Computed values

PBE+D3(BJ) run on germanium (Ge) finished: empirically estimated Vickers hardness = 6.869 GPa, aggregate compressional wave velocity V_P = 4.900 km/s, polycrystalline transverse sound velocity = 2.972 km/s, θ_D from the mean sound velocity = 341.8 K; vs experimental value: microindentation hardness 7.8 GPa, longitudinal speed of sound 5.5 km/s (single crystal), transverse speed of sound 3.1 km/s (293 K), Debye temperature 378 K (diamond)
MACE-MPA-0 (machine-learned potential) run on In3GaSb4 (indium gallium antimonide) (P-43m, #215) finished: empirically estimated Vickers hardness = 2.879 GPa, aggregate compressional wave velocity V_P = 3.548 km/s, polycrystalline transverse sound velocity = 1.873 km/s, θ_D from the mean sound velocity = 191.7 K
GFN1-xTB (tight binding) run on gallium arsenide (GaAs) finished: empirically estimated Vickers hardness = 4.478 GPa, aggregate compressional wave velocity V_P = 4.377 km/s, polycrystalline transverse sound velocity = 2.439 km/s, θ_D from the mean sound velocity = 279.9 K; vs experimental value: Knoop hardness 750 kgf/mm² (50 g load), longitudinal speed of sound 5.2 km/s (cubic), transverse speed of sound 3.35 km/s (single crystal, 300 K, piezoelectrically active shear mode), Debye temperature 344 K (zincblende, 300 K)
DFT (LDA) run on indium arsenide (InAs) (Pa-3, #205) (remark: doubtful: the k-mesh, or the interpolation on it, may be too coarse) finished: empirically estimated Vickers hardness = 2.956 GPa, aggregate compressional wave velocity V_P = 3.690 km/s, polycrystalline transverse sound velocity = 1.750 km/s, θ_D from the mean sound velocity = 201.4 K; vs experimental value: InAs (F-43m): Knoop hardness 330 kgf/mm² (298 K), longitudinal speed of sound 4.35 km/s, transverse speed of sound 2.35 km/s, Debye temperature 249 K (bulk value)
DFT (r2SCAN) run on In4Sb3P (P-43m, #215) finished: empirically estimated Vickers hardness = 3.565 GPa, aggregate compressional wave velocity V_P = 3.813 km/s, polycrystalline transverse sound velocity = 2.083 km/s, θ_D from the mean sound velocity = 216.4 K
MACE-MPA-0 (machine-learned potential) run on c-boron phosphide finished: empirically estimated Vickers hardness = 14.31 GPa, aggregate compressional wave velocity V_P = 9.607 km/s, polycrystalline transverse sound velocity = 5.632 km/s, θ_D from the mean sound velocity = 821.0 K; vs experimental value: Knoop hardness 3200 kgf/mm², or 31.38 GPa (cubic, 298 K), Debye temperature 985 K
PET-OMAD-S (machine-learned potential) run on SnC7 (tin carbide) (P-43m, #215) finished: empirically estimated Vickers hardness = 28.78 GPa, aggregate compressional wave velocity V_P = 9.995 km/s, polycrystalline transverse sound velocity = 6.002 km/s, θ_D from the mean sound velocity = 990.2 K
DFT (r2SCAN) run on InN (F-43m) finished: empirically estimated Vickers hardness = 8.332 GPa, aggregate compressional wave velocity V_P = 5.580 km/s, polycrystalline transverse sound velocity = 2.844 km/s, θ_D from the mean sound velocity = 379.1 K; vs experimental value: InN (P63mc): nanoindentation hardness 8.8 GPa (295 K, nanoindentation on the basal faces), Debye temperature 660 K (calorimetric, fit over narrow temperature range, heat capacity Debye fit)
PBE+D3(BJ) run on zinc-blende gallium nitride finished: empirically estimated Vickers hardness = 14.74 GPa, aggregate compressional wave velocity V_P = 7.445 km/s, polycrystalline transverse sound velocity = 4.098 km/s, θ_D from the mean sound velocity = 594.7 K; vs experimental value: Knoop hardness 1830 kgf/mm² (zincblende); GaN (P63mc): longitudinal speed of sound 7.799 km/s (single crystal, average of measured single-crystal elastic constants), transverse speed of sound 4.444 km/s (single crystal, average of measured single-crystal elastic constants); GaN (wurtzite, P63mc): Debye temperature 600 K
DFT (PBEsol) run on InB3P4 (P-43m) (remark: doubtful) finished: empirically estimated Vickers hardness = 10.70 GPa, aggregate compressional wave velocity V_P = 7.556 km/s, polycrystalline transverse sound velocity = 4.288 km/s, θ_D from the mean sound velocity = 580.8 K
revPBE run on Ga3InSb4 (gallium indium antimonide) (P-43m, #215) (remark: doubtful) finished: empirically estimated Vickers hardness = 3.426 GPa, aggregate compressional wave velocity V_P = 3.753 km/s, polycrystalline transverse sound velocity = 2.107 km/s, θ_D from the mean sound velocity = 217.8 K
SevenNet-0 (machine-learned potential) run on Sn5Ge3 (tin germanide) (P-43m, #215) finished: empirically estimated Vickers hardness = 1.747 GPa, aggregate compressional wave velocity V_P = 3.256 km/s, polycrystalline transverse sound velocity = 1.477 km/s, θ_D from the mean sound velocity = 156.6 K